First-principles data

According to PBEsol, monoclinic Mo<sub>2</sub>VSc (#10) has a theoretical energy gap of 0.00 eV.

At the PBE+U level, rhombohedral FeVO<sub>3</sub> (#148) shows an E<sub>f</sub> of -2.12 eV/atom.

According to CHGNet 0.3.0 (machine-learned potential), calcite-type cobalt carbonate has a wavenumber of the lowest-lying optical phonon at the Brillouin zone centre (negative if imaginary) of 67.46 cm-1.

According to PBEsol, YScP2 (P4/mmm) has a wavenumber of the lowest-lying optical phonon at the Brillouin zone centre (negative if imaginary) of 131.6 cm-1.

At the r2SCAN level, CuCrO2 (C2/m) shows a highest Gamma-point phonon wavenumber of the calculated cell of 700.2 cm-1 and a largest local spin magnetic moment μ<sub>spin</sub> of 2.408 μ_B. In experiments on CuCrO2 (R-3m), the ordered moment is 2.8 μB (single crystal, for Cr, 5 K, neutron diffraction).

At the LDA level, HfTaNbSe6 (P3m1) shows a density of states N(E) averaged over approximately E<sub>F</sub> ± 0.2 eV of 0.497 states/eV per atom.

According to PBE, rhombohedral AlMn<sub>8</sub>Hf<sub>3</sub> (#160) has a magnetic moment per atom of 0.00 μ_B/atom.

At the HSE06 level, orthorhombic Al<sub>3</sub>B<sub>5</sub>As<sub>8</sub> (#25) shows a theoretical energy gap of 1.09 eV.

At the CHGNet 0.3.0 (machine-learned potential) level, hexagonal Ir<sub>6</sub>WNb (#187) (-1% [0001] uniaxial strain) shows an atomic volume of 15.0 Å^3/atom.

At the PBEsol level, trigonal Zn<sub>2</sub>Pb<sub>3</sub>MgTe<sub>6</sub> (#156) (keeping the MgCd<sub>3</sub>Zn<sub>2</sub>Te<sub>6</sub> lattice) shows a mean nearest-neighbour distance of 2.735 Å and an average distance from the Pb site to its 4 nearest neighbors of 2.934 Å.

According to PBE, MgCdZnO3 (Imm2) (+1.5% uniaxial strain along [100]) has a cell parameter a of 3.423 Å, a b of 3.395 Å, a unit cell dimension c of 14.22 Å, a mass density of 5.025 g cm⁻³, a mean nearest-neighbour distance of 2.043 Å and a shortest O nearest-neighbour distance of 1.999 Å.

At the PBE level, hexagonal ordered Ge<sub>1.5</sub>Si<sub>1.5</sub>N<sub>4</sub> (#174) (under 15 GPa) shows a dilatation ΔV/V of -6.559 %.

At the HSE06 level, a nanosheet of HfSSe shows a theoretical energy gap of 1.42 eV.

According to PBEsol, trigonal ordered Sn<sub>0.2</sub>Si<sub>0.8</sub>C (#156) has an E<sub>f</sub> of 0.05 eV/atom.

According to RPBE, orthorhombic ordered MoSi<sub>0.5</sub>Ge<sub>1.5</sub> (#38) has a density of states N(E) averaged over approximately E<sub>F</sub> ± 0.2 eV of 0.209 states/eV per atom.

At the PBEsol level, rhombohedral Ba<sub>2</sub>PCl (#166) ((10-10)-plane biaxial strain: +3%) (remark: doubtful) shows a static dielectric constant ε<sub>0</sub> of 19.1.

According to HSE06@PBE, CdZn3S2Se2 (P3m1) (-3.6% biaxial strain in the (0001) plane) has a theoretical lowest direct bandgap of 1.390 eV.

According to LDA, rhombohedral MnCdO<sub>2</sub> (#166) (under 5 GPa) has a theoretical energy gap of 0.00 eV.

According to PBE+D3(BJ), monoclinic ordered W<sub>0.5</sub>Mo<sub>0.5</sub>SSe (#6) ((001)-plane biaxial strain: -1%) has a theoretical lowest direct bandgap of 1.084 eV. Experimentally, W0.5Mo0.5SSe (alloy, P63/mmc) has an optical gap of 1.74 eV (nanostructure, UV-Vis absorbance).

At the PBE level, hexagonal BiInSr (#194) shows an atomic volume of 34.1 Å^3/atom.

According to rVV10, tetragonal HfPtPbO<sub>4</sub> (#107) (keeping the PbPdHfO<sub>4</sub> lattice) has a mean nearest-neighbour distance of 2.043 Å and an average distance from the Pt site to its 4 nearest neighbors of 1.984 Å.

At the LDA level, tetragonal stannous fluoride (#92) (-0.8% [100] uniaxial strain) (remark: doubtful: it includes the strain energy of another functional's geometry) shows a strain energy E<sub>s</sub> of -0.725 meV per atom.

At the LDA level, trigonal Ti<sub>2</sub>CN (#164) shows a density of states N(E) averaged over approximately E<sub>F</sub> ± 0.2 eV of 0.429 states/eV per atom and a mean Fermi velocity ⟨v<sub>F</sub>⟩ of 3.737 10⁵ m/s.

According to PET-OMAD-S (machine-learned potential), trigonal ordered Ge<sub>0.875</sub>Sn<sub>0.125</sub> (#156) has an E<sub>f</sub> of 0.03 eV/atom.